According to r2SCAN, Hg1 In4 Te3 (#13) has an a-axis lattice constant of 7.640 Å, a unit-cell edge length b of 8.779 Å and a lattice parameter c of 7.595 Å.
According to r2SCAN, the point defect Pt_Cu in Au1 C2 Cu1 V4 (#187) (1-in-4 replacement) has an a-axis lattice constant of 2.898 Å, a lattice parameter c of 13.08 Å, a mean distance between the dopant and its 12 nearest neighbours of 2.790 Å and a change in cell volume per atom of 0.343 %.
According to r2SCAN, the point defect Hf_Zr in Ir1 Ti3 Zr2 (#166) (1-in-8 replacement) has an a-axis lattice constant of 5.583 Å, a lattice parameter c of 12.19 Å, a mean distance between the dopant and its 16 nearest neighbours of 3.184 Å and a change in cell volume per atom of -0.238 %.
At the r2SCAN level, La2 Sn2 Sr1 (#127) shows an a-axis lattice constant of 9.072 Å and a lattice parameter c of 4.203 Å.
At the r2SCAN level, Sb substituting for Si in Sc3MnAl3Si2 (P31m) (1 in 6) (remark: not the ground state) shows an a-axis lattice constant of 6.670 Å, a lattice parameter c of 4.048 Å, a mean distance between the dopant and its 9 nearest neighbours of 2.863 Å and a change in cell volume per atom of 2.241 %.
According to r2SCAN, Au2 Ni4 Si7 (#12) has an a-axis lattice constant of 12.77 Å, a unit-cell edge length b of 3.754 Å, a lattice parameter c of 7.949 Å, a mass density of 7.656 g cm⁻³, an average nearest-neighbor distance of 2.321 Å and a β (conventional cell) of 110.0 °.
At the r2SCAN level, Al11 As4 Sb8 Si1 (#8) shows an a-axis lattice constant of 14.68 Å, a unit-cell edge length b of 8.580 Å and a lattice parameter c of 12.68 Å.
At the r2SCAN+D3(BJ) level, As substituting for Se in Bi3SbSeTe5 (R3m) (1 in 4) shows an a-axis lattice constant of 4.306 Å, a lattice parameter c of 61.38 Å, a mean distance between the dopant and its 3 nearest neighbours of 2.854 Å and a change in cell volume per atom of -1.392 %.
At the r2SCAN level, C3 Ge1 Si1 (#166) shows an a-axis lattice constant of 3.067 Å and a lattice parameter c of 38.00 Å.
At the r2SCAN level, the point defect O_S in In2 Pd3 S2 (#166) (1-in-8 replacement) shows an a-axis lattice constant of 5.781 Å, a lattice parameter c of 13.51 Å, a mean distance between the dopant and its 3 nearest neighbours of 2.160 Å and a change in cell volume per atom of -1.703 %.
According to r2SCAN, S substituting for Se (site 1 of 2) in YCu2BiO2Se2 (P4mm) (1 in 8) has an a-axis lattice constant of 3.884 Å, a lattice parameter c of 8.838 Å, a mean distance between the dopant and its 4 nearest neighbours of 2.348 Å and a change in cell volume per atom of -0.824 %.
When Na2 O3 Ti1 (C2/c) is measured, a = 13.021, b = 13.922, c = 9.526 Å (beta, monoclinic, powder XRD, on the paper's own axes). When Na2 O3 Ti1 (phase not stated) is measured, the density is 3.19 g/cm³. According to HSE06, Na2 O3 Ti1 (#15) has an a-axis lattice constant of 9.929 Å, a unit-cell edge length b of 6.470 Å, a lattice parameter c of 5.525 Å, a mass density of 2.941 g cm⁻³, an average nearest-neighbor distance of 1.989 Å and a β (conventional cell) of 115.5 °.
According to PBEsol, Cr substituting for Mn in MnCo2Ge (Fm-3m) (25% Cr) has an a-axis lattice constant of 5.655 Å, a mean distance between the dopant and its 8 nearest neighbours of 2.445 Å and a change in cell volume per atom of 0.085 %.
According to r2SCAN, the point defect Mo_Ta in O5 Ta2 (#65) (Mo doping level: 25%) has an a-axis lattice constant of 3.876 Å, a unit-cell edge length b of 12.91 Å, a lattice parameter c of 3.838 Å, a mean distance between the dopant and its 6 nearest neighbours of 1.967 Å and a change in cell volume per atom of -0.500 %.
At the r2SCAN level, the point defect Ca_Sr in Fe2 O1 Se2 Sr1 (#59) (1-in-4 replacement) (remark: not the ground state) shows an a-axis lattice constant of 3.897 Å, a unit-cell edge length b of 9.515 Å, a lattice parameter c of 6.636 Å, a mean distance between the dopant and its 2 nearest neighbours of 2.308 Å and a change in cell volume per atom of -1.168 %.
According to r2SCAN, Co2 Sc1 Ti1 (#123) (remark: doubtful) has an a-axis lattice constant of 3.050 Å, a lattice parameter c of 6.186 Å, a mass density of 6.080 g cm⁻³, an average nearest-neighbor distance of 2.615 Å and a shortest nearest-neighbor distance of 2.575 Å.
At the r2SCAN level, CaCo6As4 (P-6m2) shows an a-axis lattice constant of 6.769 Å and a lattice parameter c of 3.607 Å.
At the r2SCAN level, ScPdGa4 (P21/m) shows an a-axis lattice constant of 4.112 Å, a unit-cell edge length b of 6.643 Å and a lattice parameter c of 7.758 Å.
According to r2SCAN, Cu1 In7 La2 (#99) has an a-axis lattice constant of 4.661 Å and a lattice parameter c of 11.87 Å.
At the PBEsol level, Al substituting for Ni in NiCo2O4 (I41/amd) (1 in 4) shows an a-axis lattice constant of 5.626 Å, a lattice parameter c of 7.970 Å, a mean distance between the dopant and its 4 nearest neighbours of 1.805 Å and a change in cell volume per atom of -0.312 %.
According to r2SCAN, the point defect Zr_Sc (8-fold site) in C4 Ni1 Sc3 (#71) (1-in-12 replacement) has an a-axis lattice constant of 3.446 Å, a unit-cell edge length b of 4.369 Å, a lattice parameter c of 11.85 Å, a mean distance between the dopant and its 8 nearest neighbours of 2.389 Å and a change in cell volume per atom of 0.405 %.
At the r2SCAN level, the point defect Se_Te in Ag2 Cd1 Sn1 Te4 (#121) (1-in-16 replacement) shows an a-axis lattice constant of 6.466 Å, a lattice parameter c of 12.86 Å, a mean distance between the dopant and its 4 nearest neighbours of 2.664 Å and a change in cell volume per atom of -1.191 %.
At the r2SCAN level, In3 Ir2 Ti1 Zr2 (#38) shows an a-axis lattice constant of 3.204 Å, a unit-cell edge length b of 12.97 Å, a lattice parameter c of 7.452 Å, a mass density of 10.29 g cm⁻³, an average nearest-neighbor distance of 2.783 Å and a shortest nearest-neighbor distance of 2.686 Å.
According to PBEsol, the point defect Mo_La in 3R-LaCuO2 (1-in-13 replacement) has an a-axis lattice constant of 3.774 Å, a lattice parameter c of 16.74 Å, a mean distance between the dopant and its 6 nearest neighbours of 2.150 Å and a change in cell volume per atom of -2.644 %.